CrC [Fm-3m], +1.6% biaxial strain in the (110) plane, other dimensions held / GGA-PBEsol / density of states within about 0.2 eV of the Fermi energy: 1.079 states/eV per atom / mean carrier speed at the Fermi energy: 2.593 10⁵ m/s / spin polarisation in the vicinity of the Fermi level: 47.12 % / largest on-site spin moment: 1.049 μB / ΔE vs. the undeformed cell: 9.158 meV atom⁻¹ / average in-plane stress (tensile positive): 8.735 GPa
InBi [#129] / r2SCAN+D3(BJ) / lattice constant a: 4.843 Å / unit-cell parameter c: 5.211 Å / calculated density: 8.796 g/cc / mean nearest-neighbour distance: 3.077 Å [lab value: a = 5.015 Å (tetragonal PbO (B10) type, X-ray diffraction)]
inverse perovskite Ti3InN / vdW-DF-cx / average volume per atom: 14.4 Å³ per atom
Ge2BiInTe5 [#8] / rev-vdW-DF2 / calculated energy band gap: 0.00 eV
K2CaPbBr6 [#146] / r2SCAN meta-GGA (remark: without LO-TO splitting) / maximum zone-center phonon frequency (no LO-TO splitting): 181 1/cm
Lu3N2 [#164], at the lattice parameters of Sc3N2 / r2SCAN meta-GGA / product of resistivity and electron mean free path along the c direction: 66.92 10⁻¹⁶ Ω m²
HfRh4Zn2Ga [#123] / r2SCAN meta-GGA / average volume per atom: 14.2 Å³ per atom
Hf8Rh2AgAu [#139], -2% equibiaxial strain in (110) / r2SCAN meta-GGA / density of states within about 0.4 eV of the Fermi energy: 0.557 states/eV per atom / ΔE vs. the undeformed cell: 10.96 meV atom⁻¹ / average in-plane stress (tensile positive): -4.455 GPa
9R-ZnS / GGA-PBEsol / average volume per atom: 19.2 Å³ per atom [lab value: ZnS (16-layer polytype, P63mc): volume 19.78 Å³/atom (diffraction)]
In2SnSi3O11 [#1] / HSE06+D3(BJ) / frequency of the lowest Γ-point optical mode (negative values denote imaginary frequencies): 83.64 1/cm
Li4HF3 [#221] / DFT-LDA / bulk modulus B0: 77 GPa
AuAl6Si2 [#189] / rVV10 / average volume per atom: 17.2 Å³ per atom